Q: What does DFT-PBEsol give for MoVN (P3m1, #156)?
A: The calculated energy band gap is 0.0 eV.

Task: estimate the DFT (r2SCAN) result for Hf3NbN4 (I4/mmm, #139).
Answer: calculated energy band gap 0.0 eV

Q: What does MGGAC give for gamma-Mg2GeO4?
A: The calculated energy band gap is 4.5 eV.
Measurements on Mg2GeO4 (spinel, Fd-3m) find an optical gap of 5.1 eV (film, spectroscopic ellipsometry).

Q: What does PBE0+SOC give for InAl7As5Bi3 (R3m)?
A: The calculated energy band gap is 0.5 eV.

Task: estimate the LDA (VWN) result for AgIn2AsSe2 (I-4m2, #119).
Answer: calculated energy band gap 0.0 eV

Task: estimate the hybrid DFT (HSE06) result for Hf3PbO8 (Immm) (-2% biaxial strain in the (001) plane).
Answer: calculated energy band gap 3.3 eV

Q: What does vdW-DF3-opt2 give for InGaSe3 (P6_3/mmc, #194)?
A: The calculated energy band gap is 0.0 eV.

Task: estimate the rMS-RPBEl result for In3Al4P4Bi3 (R3m, #160).
Answer: calculated energy band gap 0.0 eV

Q: What does AM05 give for Mo4WRu3 (P4/mmm) (on the lattice of Ti4WRu3)?
A: The calculated energy band gap is 0.0 eV.

Task: estimate the SG4 result for BaSrZn2Sn2 (P-3m1).
Answer: calculated energy band gap 0.0 eV

Q: What does hybrid DFT (HSE06) give for Mg4Zn3CdIn4 (P-43m)?
A: The calculated energy band gap is 0.0 eV.

Task: estimate the DFT (r2SCAN) result for K3Cu3P2 (R-3m, #166).
Answer: calculated energy band gap 1.4 eV

Task: estimate the hybrid DFT (HSE06) result for Ru3Rh (P6_3/mmc, #194).
Answer: calculated energy band gap 0.0 eV

Task: estimate the SCAN0 result for K2CdSnS4 (I-42m) (+1.5% biaxial strain in the (110) plane, other dimensions held).
Answer: calculated energy band gap 4.1 eV
In the lab, unstrained K2CdSnS4 (monoclinic) shows a band gap of 2.2 eV.

Task: estimate the TPSSh result for Y2Se3 (R-3m, #166).
Answer: calculated energy band gap 2.5 eV

Q: What does GW (G₀W₀@r²SCAN) give for 4H-SnS2 (P63mc)?
A: The calculated energy band gap is 2.5 eV.
In experiments on it, the band gap is 2.22 eV (4-layer polytype, optical absorption).